Calculated properties

Calculations on CoScSi (space group No. 62) with PBE yield an average volume per atom of 14.6 Å^3/atom.

With r2SCAN+rVV10, we obtain for MgTeO3 (space group P1) a net spin moment of 0.00 μB per atom.

With HSE06, we obtain for ramsdellite titanium dioxide an average volume per atom of 11.4 Å^3/atom. In the lab, it shows a volume of 11.43 Å³/atom (diffraction).

With PBE, we obtain for H3B7O9 (space group No. 146) an average volume per atom of 27.0 Å^3/atom.

Calculations on ZnBeSe2 (space group I-42d) with an optimally tuned hybrid (PBE-based) yield a tuned short-range Fock exchange fraction α of 35.4 % and a quadratic spread of the Wannier function used to tune the functional of 2.78 Å².

Calculations on Be4WHfC4 (space group No. 194) with r2SCAN yield a net spin moment of 0.00 μB per atom.

With r2SCAN+rVV10, we obtain for kieserite (MgSO4·H2O) a calculated density of 2.64 g/cm³, a formation energy ΔEcp relative to the most competing phases of -26 meV per atom and a cohesive energy Ec of 4.49 eV/atom. In experiments on MgSO4·H2O (C2/c), the density is 2.6 g/cm³ (kieserite, specific gravity of natural mineral).

With r2SCAN, we obtain for SnIr4Gd (space group No. 216) a calculated density of 16.36 g/cm³, a formation energy ΔEcp relative to the most competing phases of 167 meV per atom, a cohesive energy Ec of 6.29 eV/atom and a DOS(EF) of 1.17 per eV per atom.

With HSE06, we obtain for CuBiSCl2 (space group No. 63) a calculated direct band gap of 1.69 eV. In experiments on it, the band gap is 1.25 eV (orthorhombic Cmcm, powder, UV-vis-NIR diffuse reflectance).

With r2SCAN, we obtain for Mn2Li4P3 (space group No. 21) a calculated electronic band gap of 0.00 eV.

With r2SCAN+rVV10, we obtain for Eu2PO3N (space group No. 164) a maximum local moment m_max of 6.83 μ_B, a Js of 1.64 T, an absolute spin polarisation at the Fermi level of 100 % and an E(lowest non-FM order) − E(FM) of 8 meV per magnetic atom.

With r2SCAN+D4, we obtain for SeCl4SO3 (space group No. 147) a net spin moment of 0.00 μB per atom.

Calculations on AuCuK2Cl6 (space group No. 14) with r2SCAN yield a hole effective mass in the lightest direction of 0.31 m_e, a largest principal effective mass of holes of 6.53 m_e, a density of states effective mass of holes mdh of 3.31 m_e, a splitting between the top two valence bands at the VBM of 0.29 eV, a smallest energy separation to the next band among states near the valence band maximum of 0.00 eV and an abs(Ev↑ − Ev↓) of 0.00 eV.

Calculations on KAs4O6Cl (space group P6/mmm) with r2SCAN+rVV10 yield a calculated density of 3.76 g/cm³, a formation energy ΔEcp relative to the most competing phases of -12 meV per atom and a cohesive energy Ec of 4.11 eV/atom.

Calculations on GeAs2Te4 (space group No. 166) with r2SCAN, of the electrons alone, at long wavelengths yield an index of refraction (n) of 8.140 and a birefringence Δn of 1.893.

Calculations on GaCsO2 (space group No. 71) with r2SCAN yield an average volume per atom of 21.5 Å^3/atom.

Calculations on IrNaS2 (space group No. 164) with r2SCAN+rVV10 yield a ΔHf of -0.87 eV/atom.

With r2SCAN, we obtain for Zn4Ni2Ba13 (space group No. 71) a net spin moment of 0.14 μB per atom.

Calculations on CdYCsS3 (space group No. 160) with r2SCAN yield a calculated density of 4.26 g/cm³ and a formation energy ΔEcp relative to the most competing phases of 18 meV per atom.

Calculations on TcLi2Br6 (space group No. 12) with r2SCAN+rVV10 yield a ΔHf of -0.99 eV/atom.

With r2SCAN+rVV10, we obtain for Tl3Li5Br12 (space group No. 2) a calculated density of 5.05 g/cm³ and a cohesive energy Ec of 2.82 eV/atom.

Calculations on CrMnK2S4 (space group No. 82) with PBE yield a net spin moment of 0.00 μB per atom.

Calculations on Th3Ru4Os2P6 (space group I4/mmm) with r2SCAN yield a shear modulus of 65 GPa and a modulus of elasticity of 171 GPa.

Calculations on ScAg2In (space group Fm-3m) with r2SCAN yield an average volume per atom of 19.1 Å^3/atom. When it is measured, the volume is 18.97 Å³/atom (diffraction).

Calculations on 2H-barium cobaltite (space group No. 194) (u: 11.0, double counting: following, kelvin: 600) with PBEsol+DMFT at 600 K with U = 11 eV, paramagnetic yield a PM-state E_gap (DMFT) of 0.0 eV, a largest long-lived local moment of the paramagnet along a single axis from dynamical mean-field theory of 1.0 μ_B and a max. local √⟨m_z²⟩ (DMFT) of 1.59 μ_B.

With r2SCAN+rVV10, we obtain for WTl3O3F3 (space group No. 146) a calculated density of 8.41 g/cm³, a formation energy ΔEcp relative to the most competing phases of -24 meV per atom and a cohesive energy Ec of 4.76 eV/atom.

With r2SCAN, we obtain for Os3ScB4 (space group No. 176) a shear modulus of 141 GPa and a modulus of elasticity of 366 GPa.

Calculations on TaLa2NaO6 (space group No. 14) with r2SCAN+rVV10 yield an average volume per atom of 13.7 Å^3/atom.

Calculations on Cs2SbF5 (space group No. 107) with r2SCAN yield a ΔHf of -2.80 eV/atom.

With r2SCAN, we obtain for ScMnRbF6 (space group No. 46) an average volume per atom of 17.9 Å^3/atom.

With r2SCAN+U, we obtain for FeCoF6 (space group No. 14) a maximum local moment m_max of 4.08 μ_B, a Js of 0.00 T and an E(lowest non-FM order) − E(FM) of -135 meV per magnetic atom.

With r2SCAN+U, we obtain for MnCo3Li2O6 (space group No. 12) an average volume per atom of 8.9 Å^3/atom.